We ran r2SCAN meta-GGA on RhPb (P63/mmc) (on the lattice of RhSn) (remark: without LO-TO splitting) and found that its ω_max(Γ) is 213 cm^-1.

We ran MACE-MPA-0 (machine-learned potential) on monoclinic TiNbAl6 (C2/m) (remark: without LO-TO splitting) and found that its ω_max(Γ) is 351 cm^-1.

We ran SevenNet-l3i5 (machine-learned potential) on Li2InSn (Fm-3m) (remark: without LO-TO splitting) and found that its ω_max(Γ) is 246 cm^-1.

When monoclinic ScInSi2O7 (C2) is calculated with SevenNet-l3i5 (machine-learned potential) (remark: without LO-TO splitting), the ω_max(Γ) is 1102 cm^-1.

We ran DFT (PBEsol) on trigonal BaGa2H2 (P-3m1) (-3% axial strain in the [0001] direction) (remark: without LO-TO splitting) and found that its ω_max(Γ) is 1383 cm^-1.

We ran EAM (force field) on rhombohedral PtCu2Al2 (R3m) (remark: doubtful: it relaxed to a cell whose proportions differ from the given one's by over 8%; without LO-TO splitting) and found that its ω_max(Γ) is 283 cm^-1.

We ran PET-OMAD-S (machine-learned potential) on rhombohedral Zn6AlSb (R-3m) (remark: without LO-TO splitting) and found that its ω_max(Γ) is 210 cm^-1.

When anatase-type SnO2 (I41/amd) is calculated with MACE-MPA-0 (machine-learned potential) (remark: without LO-TO splitting), the ω_max(Γ) is 618 cm^-1. Measurements on SnO2 (rutile, P42/mnm) find a highest zone-centre phonon of 782 cm⁻¹ (single crystal, B2g, Raman active).

When zinc-blende aluminum arsenide ((001) biaxial strain, ε = -1%) is calculated with GFN1-xTB (tight binding) (remark: without LO-TO splitting), the ω_max(Γ) is 344 cm^-1. Experimentally, unstrained AlAs (zinc blende, F-43m) has a highest zone-centre phonon of 363 cm⁻¹ (Raman).

We ran DFT (PBE) on B2 RuAl (Pm-3m) (-1% uniaxial strain along [111]) (remark: without LO-TO splitting) and found that its ω_max(Γ) is 324 cm^-1.

We ran DFT (PBE) on potassium trifluorozincate fluoroperovskite (-0.8% axial strain in the [001] direction) (remark: without LO-TO splitting) and found that its ω_max(Γ) is 395 cm^-1. Measurements on unstrained KZnF3 (Pm-3m) find a highest zone-centre phonon of 408.1 cm⁻¹ (single crystal, infrared reflectivity at room temperature).

We ran PET-OMAD-S (machine-learned potential) on rhombohedral Cd7SeTe6 (R-3m) (remark: without LO-TO splitting) and found that its ω_max(Γ) is 128 cm^-1.

We ran MACE-MPA-0+D3(BJ) (machine-learned potential) on hexagonal Cs5SeCl3 (P-62m) (remark: without LO-TO splitting) and found that its ω_max(Γ) is 183 cm^-1.

We ran DFT (PBEsol) on trigonal Zn3S2Se (P3m1) (external pressure of 6 GPa) (remark: without LO-TO splitting) and found that its ω_max(Γ) is 363 cm^-1.

When TiWN2 (P-6m2) (at 4 GPa) is calculated with PET-OMAD-S (machine-learned potential) (remark: without LO-TO splitting), the ω_max(Γ) is 666 cm^-1.

We ran DFT (PBE) on rock-salt barium telluride (+2.4% axial strain along [001] at fixed cross-section) (remark: without LO-TO splitting) and found that its ω_max(Γ) is 90 cm^-1.

When tetragonal lead monoxide ((001) biaxial strain, ε = -1.5%) is calculated with DFT-LDA (remark: without LO-TO splitting), the ω_max(Γ) is 466 cm^-1.

We ran PET-OMat-S (machine-learned potential) on Pb2HgTe3 (Imm2) (remark: without LO-TO splitting) and found that its ω_max(Γ) is 122 cm^-1.

When trigonal Ti3CN2 (P-3m1) ((0001) biaxial strain, ε = +1.5%) is calculated with DFT-LDA (remark: without LO-TO splitting), the ω_max(Γ) is 660 cm^-1.

When monoclinic Co3Ni (P2/m) is calculated with MACE-MPA-0 (machine-learned potential) (remark: without LO-TO splitting), the ω_max(Γ) is 264 cm^-1.

We ran DFT (PBEsol) on NiAs-type AlP (P63/mmc) (-0.5% biaxial strain in the (0001) plane) (remark: without LO-TO splitting) and found that its ω_max(Γ) is 425 cm^-1.

We ran MACE-MPA-0+D3(BJ) (machine-learned potential) on tetragonal LaSi2NbO8 (I-4m2) (remark: without LO-TO splitting) and found that its ω_max(Γ) is 1006 cm^-1.

We ran DFT-LDA on hexagonal B2NP (P-6m2) (remark: without LO-TO splitting) and found that its ω_max(Γ) is 1378 cm^-1.

We ran MACE-MPA-0 (machine-learned potential) on KI (P63/mmc) (remark: without LO-TO splitting) and found that its ω_max(Γ) is 129 cm^-1. In experiments on KI (Fm-3m), the highest zone-centre phonon is 101 cm⁻¹ (film, far-infrared transmission).

When tetragonal BaSc2SnO6 (P4/mmm) is calculated with rigid-ion Morse (force field) (remark: without LO-TO splitting), the ω_max(Γ) is 934 cm^-1.

When tetragonal Rb2LiBiCl6 (P4/mmm) is calculated with DFT (PBE) (remark: without LO-TO splitting), the ω_max(Γ) is 255 cm^-1.

When tetragonal AgCuIn4 (I422) (+3% axial strain in the [001] direction) is calculated with r2SCAN meta-GGA (remark: without LO-TO splitting), the ω_max(Γ) is 165 cm^-1.

When theta-aluminium oxide is calculated with r2SCAN+rVV10 (remark: without LO-TO splitting), the ω_max(Γ) is 848 cm^-1. Measurements on Al2O3 (corundum, R-3c) find a highest zone-centre phonon of 751 cm⁻¹ (ceramic, Raman backscattering).

We ran DFT (PBEsol) on tetragonal Hf2Au (I4/mmm) (remark: without LO-TO splitting) and found that its ω_max(Γ) is 168 cm^-1.

When AlB2-type vanadium diboride (P6/mmm) is calculated with DFT (PBEsol) (remark: without LO-TO splitting), the ω_max(Γ) is 945 cm^-1.

When orthorhombic TaTiSi2 (Pmmm) (using the ZrTiSi2 cell parameters) is calculated with PET-OMat-S (machine-learned potential) (remark: without LO-TO splitting), the ω_max(Γ) is 323 cm^-1.

When tetragonal CdHg4S5 (I-4m2) is calculated with MACE-MPA-0 (machine-learned potential) (remark: without LO-TO splitting), the ω_max(Γ) is 251 cm^-1.